DFT results

According to DFT (PBEsol), cubic HfPtSi (space group F4̄3m) ((001) in-plane biaxial strain of +2.4%) has a density of 11.85 g/cm³, a mean distance to the nearest neighbour of 2.635 Å, a shortest distance from Hf to its first shell of neighbours of 2.635 Å, a longest distance from Hf to its first shell of neighbours of 2.635 Å and a strain normal to the (001) plane of -2.549 %.
As measured, unstrained AlF3 (R-3c) has a band gap of 11.0 eV (approximate value). According to PBE0@PBE, alpha-aluminum fluoride (under biaxial strain of +3% in the (0001) plane, other dimensions fixed) has a theoretical smallest direct gap of 10.73 eV.
Experimentally, TaC (Fm-3m) has a volume of 11.04 Å³/atom (diffraction). At the DFT (PBE) level, rocksalt tantalum carbide (space group Fm3̄m) shows a volume of 11 Å³/atom.
At the PBEsol+D3(BJ) level, tetragonal beryllium oxide (space group P4₂/mnm) ([100], [001] shear strain component = +2.25%) shows an energy relative to the unstrained cell of 1.457 meV/atom and a shear stress of 2.950 GPa.
According to DFT (r2SCAN), trigonal ZrTi₂C₃ (space group P3̄m1) has a resistivity times mean free path, ρλ (along c) of 23.11 10⁻¹⁶ Ω m².
When unstrained TiPd3 (Pm-3m) is measured, the volume is 13.94 Å³/atom (diffraction). At the DFT (PBEsol) level, L12 TiPd₃ (uniaxial [001] strain of +0.8%) shows a volume of 14 Å³/atom.
According to PBE+SOC, Heusler TiRu₂Al has a theoretical band gap of 0.0 eV.
At the PET-OMAD-S (machine-learned potential) level, cubic RbAg₃Br₄ (space group Pm3̄m) shows an elastic Debye temperature of 146.2 K.
According to LDA (VWN), hexagonal LaZn₅ (space group P6/mmm) has a density of states within about 0.2 eV of the Fermi level of 0.411 states/eV per atom.
At the DFT (r2SCAN) level, B2 MgSc (space group Pm3̄m) shows a formation energy of -0.1 eV/atom.
At the PET-OMAD-S (machine-learned potential) level, chalcopyrite AgAlS2 (space group I-42d) shows a shear modulus (Hill average) of 18.58 GPa, a Young's modulus (Hill average) of 51.29 GPa, an elastic constant C11 of 90.11 GPa, an elastic constant C12 of 65.94 GPa, an elastic constant C13 of 61.66 GPa and an elastic constant C33 of 84.57 GPa.
At the DFT (r2SCAN) level, orthorhombic ordered Si₀.₅Ge₀.₅ (space group Pmma) ((001) in-plane biaxial strain of -1.5%) shows a volume of 21 Å³/atom.
At the PET-MAD-S 1.6 (machine-learned potential) level, tetragonal ordered Mg₀.₂₅Zn₀.₇₅S (space group I4̄2m) shows a volume of 20 Å³/atom.
According to WC, perovskite KMgF3 (space group Pm-3m) (+0.8% biaxial strain in the (001) plane) has an energy relative to the unstrained cell of 0.584 meV/atom and a mean in-plane stress, positive in tension of 1.176 GPa.
As measured, HfB2 (P6/mmm) has a density of 11.2 g/cm³ (ceramic, bulk density) and a = 3.142, c = 3.477 Å (AlB2 type). At the DFT (PBEsol) level, AlB2-type hafnium diboride (space group P6/mmm) shows a density of 11.38 g/cm³, a mean distance to the nearest neighbour of 2.036 Å, a lattice constant a of 3.127 Å, a lattice constant c of 3.447 Å and a mean distance from the Hf site to its 12 nearest neighbours of 2.496 Å.
In experiments on unstrained KTaO3 (perovskite, Pm-3m), the electron mass is 0.69 m_e. At the DFT (PBEsol) level, KTaO3 (space group Pm-3m) (-3.6% biaxial strain in the (001) plane, other dimensions held) shows a mean electron effective mass of 0.36 m_e.